## tungsten(IV) oxide, 2D slab
GGA-PBEsol results
remark: without LO-TO splitting
highest zone-center phonon: 715 cm-1

## InGa3Te4 in P3m1
PET-OMat-S+D3(BJ) (machine-learned potential) results
remark: without LO-TO splitting
highest zone-center phonon: 273 cm-1

## NiCuAl2 in P4/mmm, +1% biaxial strain parallel to (001)
MACE-MPA-0 (machine-learned potential) results
remark: without LO-TO splitting
highest zone-center phonon: 334 cm-1

## 2H-gallium monoarsenide, uniaxial [11-20] strain of -1.5%
LDA results
remark: without LO-TO splitting
highest zone-center phonon: 279 cm-1
measured: GaAs (P63mc): highest zone-centre phonon = 267 cm⁻¹ (nanostructure, Raman scattering at room temperature)

## Ga3PSb2 in Imm2, -2.4% biaxial strain parallel to (010)
r²SCAN results
remark: without LO-TO splitting
highest zone-center phonon: 359 cm-1

## CuSbSe2 in P3m1
PET-OMAD-S (machine-learned potential) results
remark: without LO-TO splitting
highest zone-center phonon: 234 cm-1
measured: CuSbSe2 (Pnma): highest zone-centre phonon = 223.1 cm⁻¹ (film, far-infrared FTIR)

## CuScTe2 in R-3m
PET-MAD-S 1.6 (machine-learned potential) results
remark: without LO-TO splitting
highest zone-center phonon: 212 cm-1

## zincblende cadmium monosulfide in F-43m
PBE+D3(BJ) results
remark: without LO-TO splitting
highest zone-center phonon: 234 cm-1
measured: CdS (F-43m): highest zone-centre phonon = 246 cm⁻¹ (film, 4.1 nm, 100 K, in situ resonant Raman)

## Cu3Au-type Pt3Sn
GGA-PBEsol results
remark: without LO-TO splitting
highest zone-center phonon: 176 cm-1

## ordered BeHg1.5Zn1.5S4 in P3m1
PET-OMAD-S (machine-learned potential) results
remark: without LO-TO splitting
highest zone-center phonon: 613 cm-1

## ordered InSe0.25S0.75 in Pm
GGA-PBEsol results
remark: without LO-TO splitting
highest zone-center phonon: 308 cm-1

## AgInO in P4/mmm, at p = 2.5 GPa
PET-OMAD-S (machine-learned potential) results
remark: doubtful: it relaxed to a cell whose proportions differ from the given one's by over 8%; without LO-TO splitting
highest zone-center phonon: 296 cm-1